Computed values

Fe8Co2InSn [I4/mmm] was studied in TM, where its near-Fermi-level density of states (DOS, window half-width ≈ 0.4 eV) equals 0.803 states/eV per atom, its spin polarization near the Fermi level equals -47.31 % and its largest single-site spin moment (m_max) equals 2.688 μ_B.

Experimentally, Ge2N2O (Cmc21) has a = 9.312, b = 5.755, c = 5.105 Å (diffraction, on the paper's own axes). Within r²SCAN, Ge2N2O [Cmc21] (+1% uniaxial strain along [010]) is found to have a lattice parameter a of 9.308 angstrom, a b-axis length of 5.832 angstrom, a lattice constant c of 5.121 angstrom, a ρ of 4.522 g cm⁻³, an average nearest-neighbor distance of 1.784 angstrom and a minimum first-shell distance around N of 1.822 angstrom.

Experimentally, NiZr2 (I4/mcm) has a volume of 18.32 Å³/atom (diffraction). Within r²SCAN, C16 NiZr2 [I4/mcm] is found to have a cell volume per atom of 18.3 Å^3/atom.

In the lab, unstrained TaAl3 (D022, I4/mmm) shows a = 3.839, c = 8.535 Å. In the lab, unstrained TaAl3 (tetragonal, I4/mmm) shows a density of 6.74 g/cm³ (theoretical density). Within r²SCAN, D022 tantalum trialuminide (-1.5% biaxial strain parallel to (100)) is found to have a lattice constant c of 8.377 angstrom, a ρ of 7.102 g cm⁻³, an average nearest-neighbor distance of 2.704 angstrom, a minimum first-shell distance around Al of 2.704 angstrom, a d_max from Al to its first coordination shell of 2.852 angstrom and a lattice strain Δd/d_0 of the (100) planes of 0.883 %.